DFT results

Crystal; Symmetry; Case; Theory; V/N [A^3/atom]; experiment
Al₄CuNbRuTi; Pmm2; (1+1) SL; PET-OMAD-S (machine-learned potential); 14.8; -
LiNaSeTe; P3m1; (4+4) SL; PET-OMAD-S (machine-learned potential); 24.8; -
Co₂FeMnNi₂Pt₂; Pmmm; (1+1) SL; PET-OMat-S (machine-learned potential); 12.5; -
BSi₂Ti₆; P6̄2m; -; DFT (PBE); 14.7; volume = 14.86 Å³/atom (diffraction)
AgCu₂Pt; P4/mmm; -; DFT (PBEsol); 13.5; -
LuZr; P-3m1; 2 + 2 superlattice; MACE-MPA-0 (machine-learned potential); 26.1; -
HfScN2; P4/mmm; 1 + 1 superlattice; DFT (PBE); 11.6; -
GeSnTe₂; P3m1; (3+3) SL; DFT (PBEsol); 28.7; -
SnSiGe; Pmma; 1 + 1 superlattice; GFN1-xTB (tight binding); 25.7; -
Ge₂PbPd₄Sn; Pm; (1+1) SL; DFT (LDA); 17.4; -
CuPt; P4/mmm; (1+1) SL; DFT (PBEsol); 13.2; -
In2AlGaAs2Bi2; Pmm2; 2 + 2 superlattice; DFT (PBEsol); 29.8; -
AlGaIn₂Sb₄; P4̄m2; -; DFT (r2SCAN); 32.1; -
BaSrTi2O6; Pmm2; 1 + 1 superlattice; revPBE; 13.1; -
CsNaTe; P4/nmm; -; PBE+D3(BJ); 39.0; -
SSe₃Sn₂; P3m1; -; SevenNet-l3i5+D3(BJ) (machine-learned potential); 25.3; -
GeSi₆Sn; P3m1; (1+1) SL; GFN1-xTB (tight binding); 23.3; -
Cu₂MnS₂Se₂Sn; Fmm2; (1+1) SL; PET-OMat-S (machine-learned potential); 22.3; -
C₃N₃Nb₄Ta₂; Pm; (1+1) SL; MACE-MPA-0 (machine-learned potential); 11.3; -
Mg₃S₂Se; R3; -; DFT (PBEsol); 23.7; -
L10 NiFe; P4/mmm; -; EAM (force field); 11.3; volume = 11.49 Å³/atom (diffraction)
Ag₂Cu₂NiPdSn₂; Pm; (2+2) SL; DFT (PBE); 16.6; -
GaInSb₂; P3m1; (3+3) SL; DFT (r2SCAN); 32.1; -
Cs2PdC2; P-3m1; -; DFT (PBE); 30.4; volume = 29.02 Å³/atom (diffraction)
CuPt-ordered GaAlAs2; R3m; -; PET-OMAD-S+D3(BJ) (machine-learned potential); 22.1; -
C₂NiY; Amm2; -; DFT (PBE); 12.2; -
Cd₃Se₂Te₂Zn; Pm; -; DFT (PBEsol); 29.3; -
CrFeCN; P-6m2; 3 + 3 superlattice; PET-OMat-S (machine-learned potential); 9.6; -
Ga₄NP₃; Amm2; -; DFT (LDA); 17.3; -
Cd₄S₂SeTe; Pm; (1+1) SL; Stillinger-Weber (force field); 27.6; -
Cd2SSe; P3m1; -; Stillinger-Weber (force field); 26.2; -
GeSiTi; F222; -; SevenNet-l3i5 (machine-learned potential); 15.0; -